Computed values

Compound; Space group; Case; Method; Remark; Result; experiment
CoSi2; Fm-3m; interstitial Mg; PBEsol; not checked against measurements; "formation energy relative to the most stable Mg site in the extreme Co-rich limit, where a native defect has zero formation energy 0.11 eV; formation energy relative to the most stable Mg site in the extreme Si-rich limit, where a native defect has zero formation energy 0.00 eV; formation energy relative to the most stable Mg site, at the midpoint of the chemical potential range 0.00 eV"; -
reaction H2* + O* → OH* + H* on Mo/N-terminated β-Mo2N(001); -; -; r2SCAN+rVV10//rev-vdW-DF2; the same calculation in rev-vdW-DF2 missed its lab check; Ea relative to separately adsorbed reactants 0.58 eV; -
amorphous HfO2 with 6.7 OH per nm²; -; "reaction O-H* + Hf(OtBu)4 → O-Hf(OtBu)3* + tBuOH (Hf(OtBu)4 = tetrakis(tert-butoxo)hafnium) at a full inhibitor layer of butylphosphonic acid (bound by BuPO3H2 + OH* → PC4H10O3* + H2O; 3.3 per nm²), 1.19 nm² cell"; optB88-vdW//r2SCAN+rVV10; "not checked against measurements; crowded by its periodic images; from a constrained structure, not a true saddle; one patch of a glass that a learned potential made; other bonds change too"; activation energy Ea referenced to the adsorbed state 7.13 eV; -
reduced-density amorphous InGaZnO4 (ρ = 5.24 g cm⁻³); -; "O atom (bonded to 1 In and 3 Zn; 3.15 Å from the defect) at interstitial H (charge -1; as a hydroxyl; nearest metals Zn at 2.4 Å, Ga at 2.6 Å, In at 2.6 Å, In at 2.7 Å and Ga at 2.9 Å)"; r2SCAN; "such values missed their lab check; a learned potential made the glass; metals trap two of the electrons, and in HSE06 such forms are almost never as stable as charge +1"; "C_Q(¹⁷O) 1.90 MHz; quadrupolar asymmetry 0.85"; -
alpha-Ga2O3; R-3c; As on Ga's site, neutral, 1e20 defects/cm³; HSE06 (partly with r2SCAN force constants) + T-matrix and Boltzmann transport; "the same calculation in r2SCAN missed its lab check; may not be converged in the phonon mesh"; "phonon thermal conductivity normal to the c-axis at 300 K 11.8 W/(m·K); lattice thermal conductivity along the c axis at 300 K 13.4 W/(m·K)"; -
4H polytype of SiC (P6₃mc) with indium substituted for 2.08% of its carbon atoms (1.0×10²¹ dopants per cm³); -; dopants: neutral and periodic, site: hexagonal, neighbors: 4 Si, lattice: undoped r2SCAN, site symmetry: 3m, SOC: off; r2SCAN; "not checked against measurements; another form is close in energy, and other methods may prefer it"; "doping-induced energy shift of the lowest sublevel of the split minority-spin conduction band minimum -0.147 eV; spectral weight of the lowest level of the split conduction band edge (minority spin) 23 %; change in energy with doping of the next-to-lowest level split from the bottom of the conduction band, for minority spin 0.082 eV; minority-spin spectral weight of the second-lowest CBM sublevel 69 %"; -
interstitial O in amorphous In-Zn-O with an In/Zn atomic ratio of 5/1; -; at a site where it rests at charge 0 as a peroxide ion, with O bonded to In at 2.19 Å, In at 2.20 Å, In at 2.64 Å, and O bonded to In at 2.13 Å, In at 2.29 Å, Fermi level at the conduction band minimum, against ½O2; r2SCAN; "a learned potential made the glass; not checked against measurements, and a related check on crystals missed; a single hole may be bound too weakly; one site in one model"; E^f (q = -1) 0.56 eV; -
initially clean NiAl(110) after adsorption of 26.0 F atoms per nm²; -; removal of one surface atom as AlF3(g), 0.92 nm^2 surface supercell; r2SCAN+rVV10; "not checked against measurements; a rebuilt layer, which a real surface needn't reach; an upper bound"; minimum removal energy over the sites sampled, any ligands coming from the surface 3.45 eV; -
[Fe(C4H4O6)(H2O)4]⁺(aq); -; "octahedral, sextet, ligand bound by 1 alcohol O and 1 carboxyl O, protonated at alcohol O and carboxyl O; ligand, in any protonation state: L-tartrate"; ωB97M-V/SMD//B3LYP-D4 with 12 explicit outer waters; -; total outer-water charge (IAO) 0.47 e; -
one iodine atom incorporated on the ruthenium sublattice of RuAl at 2.1 Å below the Al/Ru-terminated (110) face; -; -; rev-vdW-DF2; this method missed its lab check on pure metals; "substitutional formation energy E_f (μ_I from gaseous HI minus 1/2 H2, μ_Ru from bulk solid Ru) 2.87 eV; segregation energy E_seg with respect to the same type of site at a depth of 4.2 Å (negative if this site is favoured) -0.80 eV"; -
amorphous Si3N4 with 4.3 NH2 and 4.3 NH per nm²; -; "reaction Mo(NtBu)2(NMe2)2 → MoC12H30N4* (in which the surface's N-Si bond parts; Mo(NtBu)2(NMe2)2 = bis(tert-butylimido)bis(dimethylamido)molybdenum), 2.33 nm² cell"; r2SCAN+rVV10; "one patch of a glass that a learned potential made; the slab has a lower form"; "N–Si separation at the saddle point for the bond that forms 2.44 Å; N–Si separation at the saddle point for the bond that breaks 2.20 Å; minimum possible magnitude of the transition state's imaginary frequency 188 1/cm"; -
amorphous In-Ga-Zn oxide (In:Ga:Zn = 1:1:4); -; Zn atom (bonded to 4 O at 1.92 to 1.99 Å), defect-free, quenched sample 4; HSE06 on r2SCAN geometries; "such values missed their lab check; a learned potential made the glass"; ⁶⁷Zn NQCC (C_Q) -20.2 MHz; -
gas-phase reaction SiH3Cl + HF → SiH3F + HCl; -; -; CCSD(T)//PBE0-D3(BJ); -; molar enthalpy of reaction, Δ_rH_m, at 298 K -38.9 kJ mol⁻¹; -
amorphous oxide of In and Ga in the atomic ratio 3:1; -; "In atom (neighbours O at 2.15, 2.16, 2.18, 2.22, 2.22 and 2.27 Å; nearest metal In at 3.25 Å; 2.56 Å from the defect) at interstitial H (charge +1; as a hydroxyl; nearest metals In at 2.5 Å, In at 2.6 Å, In at 2.8 Å, In at 2.9 Å and In at 2.9 Å)"; r2SCAN; "such values missed their lab check, which had only other elements; a learned potential made the glass"; "¹¹⁵In quadrupole coupling C_Q (eQV_zz/h) 152 MHz; quadrupolar asymmetry 0.37"; -
wurtzite BeO; P63mc; As on O's site, charge -1, no free-carrier scattering, 1e20 defects/cm³; PBEsol (partly with r2SCAN force constants) + T-matrix and Boltzmann transport; "the same calculation in r2SCAN missed its lab check on dopants that give free carriers; the defect's scattering is probably a little low; the change in the bonds probably reaches beyond the atoms calculated"; "mean inverse phonon lifetime at 3 THz from defect-induced force-constant changes alone 0.94 ns⁻¹; mean inverse phonon lifetime at 4 THz from defect-induced force-constant changes alone 3.5 ns⁻¹; mean inverse phonon lifetime at 6 THz from defect-induced force-constant changes alone 31 ns⁻¹; mean inverse phonon lifetime at 8 THz from defect-induced force-constant changes alone 110 ns⁻¹; mean inverse phonon lifetime at 12 THz from defect-induced force-constant changes alone 130 ns⁻¹; mean inverse phonon lifetime at 16 THz from defect-induced force-constant changes alone 110 ns⁻¹"; -
Sc-doped 180° (010) domain wall (Sc on the Hf site) in the polar orthorhombic Pca2_1 phase of Hf0.5Zr0.5O2; -; tetragonal pattern preserved, polar layers aligned, layered cation ordering alternating along c, charge state -1, defect at (0, 0, 0) in the nonpolar parent cell, one defect per 53 Å² of wall area, wall motion with O remaining inside its cation tetrahedron; r2SCAN on r2SCAN+rVV10 geometries; "not checked against measurements; uncorrected for its images' field, which can attract the wall"; "energy barrier for the DW to step through the point defect, easy direction of motion 0.080 eV; migration barrier for the domain-wall step through the defect, harder direction 0.196 eV; overall migration barrier of the domain wall past the defect in the easier direction 0.311 eV; highest overall energy barrier for domain-wall motion past the defect in the harder direction 0.311 eV"; -
Ta(NH2)(HF)F2* → Ta(NH2)F2* + HF* on the N-terminated ε-TaN(10-11) surface; -; -; r2SCAN+rVV10//rev-vdW-DF2; "the same calculation in rev-vdW-DF2 missed its lab check; a reactant or product has no intact minimum"; intrinsic activation energy of the surface step, from the adsorbed reactant 0.18 eV; -
neutral Ar atom interacting with a neutral Ge atom in vacuum; -; lowest electronic state found, head-on collision, vs. center-of-mass energy; scalar-relativistic CCSD(T); not checked against measurements; "distance of closest approach r0 at E = 1 eV 2.190 Å; distance of closest approach r0 at E = 3 eV 1.903 Å; distance of closest approach r0 at E = 10 eV 1.585 Å; distance of closest approach r0 at E = 30 eV 1.306 Å; distance of closest approach r0 at E = 100 eV 1.002 Å; distance of closest approach r0 at E = 300 eV 0.736 Å"; -
delta-AuSn; P63/mmc, #194; single-crystalline, (0001) top surface, in-plane current with I ⟂ [11-20], specularity parameter p = 0 at all surfaces; r2SCAN + a Boltzmann size-effect model; "not checked against measurements; its bulk resistivity comes from a calculation that missed its lab check"; "resistivity of a 5 nm wide square wire at 295 K 33.7 μΩ cm; resistivity of a 10 nm wide square wire at 295 K 22.1 μΩ cm; resistivity of a 20 nm wide square wire at 295 K 16.3 μΩ cm"; -
Br adsorbed on clean Mo(110), coverage 4.8 nm⁻²; -; 0.84 nm^2 surface supercell; r2SCAN+rVV10; from a provisional projection; "mean ICOHP in the starting surface of the molybdenum–molybdenum back bonds that remain intact, surface Mo subsequently bonded to 1 added Br -2.27 eV; average back-bond ICOHP to Mo after surface modification (unbroken bonds, surface Mo with 1 added Br) -2.18 eV"; -
amorphous Al2O3 at zero adsorbate coverage; -; reaction Al(hfac)3* + 3 H* (on O) → Al vacancy holding 3 H + Al(hfac)3(g) at a top Al atom (originally bonded to 3 O), 1.11 nm^2 surface supercell; rev-vdW-DF2//r2SCAN+rVV10; "not checked against measurements; a state may be metastable; crowded by its periodic images; one patch of a glass that a learned potential made"; E_des(etch product) 1.80 eV; -
4H-SiC; P63mc; vacancy of C next to interstitial H, in its lowest form at each charge; DD-r2SCAN; not checked against measurements; "defect relaxation volume for q = 0 1.5 Å³; slope of the defect formation energy versus biaxial strain in the (001) plane (tensile positive) for charge state 0 59 meV/%; lowest slope of formation energy vs. tensile strain among defect orientations, uniaxial stress along [100], charge 0 -40 meV/%; maximum ∂E_form/∂ε over orientations, uniaxial tension along [100] with lateral relaxation, charge state 0 151 meV/%"; -
neutral B atom interacting with a neutral Cu atom in vacuum; -; lowest electronic state found, relative to the separated-atom limit; scalar-relativistic r2SCAN; not checked against measurements; "E_int at R = 0.1 Å 10240.2 eV; E_int at R = 0.125 Å 7123.8 eV; E_int at R = 0.15 Å 5173.9 eV; E_int at R = 0.2 Å 2943.8 eV; E_int at R = 0.25 Å 1805.6 eV; E_int at R = 0.3 Å 1181.5 eV"; -
gas-phase dissociation B(CH2Ph)Cl2 → BCl2 + CH2Ph; -; -; ωB97M-V//ωB97X-D3(BJ); not checked against measurements; bond dissociation energy at 0 K 4.04 eV; -
an adlayer of BH on Ir(111); -; 1.03 nm² cell; RPBE//rev-vdW-DF2; -; "E_f per adsorbate at 1.0 nm⁻² (average, referenced to BH3(g) and H2(g)) -1.87 eV; E_f per adsorbate at 3.9 nm⁻² (average, referenced to BH3(g) and H2(g)) -1.84 eV; E_f per adsorbate at 7.8 nm⁻² (average, referenced to BH3(g) and H2(g)) -1.80 eV; E_f per adsorbate at 9.7 nm⁻² (average, referenced to BH3(g) and H2(g)) -1.78 eV; E_f per adsorbate at 11.6 nm⁻² (average, referenced to BH3(g) and H2(g)) -1.73 eV; E_f per adsorbate at 13.6 nm⁻² (average, referenced to BH3(g) and H2(g)) -1.70 eV"; -
the gas-phase reaction MoOF4 + SiH3OH → MoO(OSiH3)F3 + HF; -; "second reactant: a molecular model of a lone silanol, in its smallest model; surface modeled: silica"; ωB97X-D3(BJ); -; "r(Mo–F) of the reacting bond in the first reactant 1.84 Å; MBO(Mo–F) for the reacting bond in the first reactant 0.90; q_Hirshfeld(Mo) in the first reactant 1.13 e; H–O bond length (reacting bond, second reactant) 0.96 Å; H-O Mayer BO (reacting bond, reactant 2) 0.94"; -
parallel-aligned SnS2 homobilayer with AbC/AbC registry; -; stacking order: bottom → top, anions: uppercase; rev-vdW-DF2 with spin-orbit coupling; not checked against measurements; "valence band maximum at 0.32 of the way from Γ to M relative to the upper vacuum level -6.898 eV; wavefunction weight on layer 1 from the bottom at the valence band edge Ev 50 %; wavefunction weight on layer 2 from the bottom at the valence band edge Ev 50 %; vacuum-aligned CBM at M (top-side vacuum reference) -5.490 eV; layer-projected weight of the conduction band minimum (CBM) on layer 1 from the bottom 50 %; layer-projected weight of the conduction band minimum (CBM) on layer 2 from the bottom 50 %"; -
α-cristobalite SiO2 (101) with silanol number αOH = 4.9 nm⁻² (single silanols); -; Hf atom (bonded to 4 Br, and to 2 O of the surface) of intact adsorbed HfBr4, surface concentration Γ = 0.61 nm⁻²; HSE06 ΔSCF on r2SCAN+rVV10 geometries; "its lab check passed, but had no case like this; its calibration, in a metal, may not carry over; less sure for a transition metal in a compound"; Hf 4f7/2 BE (vs. E_vac of the adsorbate-free surface, one-point calibration to experiment) 23.14 eV; -
Al1 As4 In3; P-43m, #215; Ta-on-In substitution (Ta_In), alloy with an ordered atomic arrangement; r2SCAN+rVV10 with HSE06 band edges; -; "no-phonon line energy for electron trapping by the defect in charge state +2 0.65 eV; reorganization energy for electron capture by the q = +2 defect 0.09 eV; PL FWHM (300 K, electron capture, initial charge +2) 0.16 eV"; -
gas-phase reaction BH2N(CH3)2 → CH3NCH2 + BH3; -; -; CCSD(T)//PBE0-D3(BJ); not checked against measurements; 298 K enthalpy of reaction 254.9 kJ mol⁻¹; -
Ir1 Si1(001); Pnma, #62; outer planes as cut: Ir/Ir/Si/Si at depths of 0.0/0.6/1.4/2.3 Å, axes: 5.6 × 3.3 × 6.3 Å; RPBE//rev-vdW-DF2; not checked against measurements; work function φ 4.7 eV; Ir1 Si1 (Pnma): work function = 5.08 eV (photoemission in UHV)
monoclinic P21/c Hf0.5Zr0.5O2; -; lattice-matched to the polar phase's (001) plane under 0% biaxial strain, own minimum-energy orientation, cation disorder from a single Hf16Zr16O64 SQS; HSE06 on r2SCAN+rVV10 geometries; not checked against measurements; calculated band-gap energy 5.5 eV; -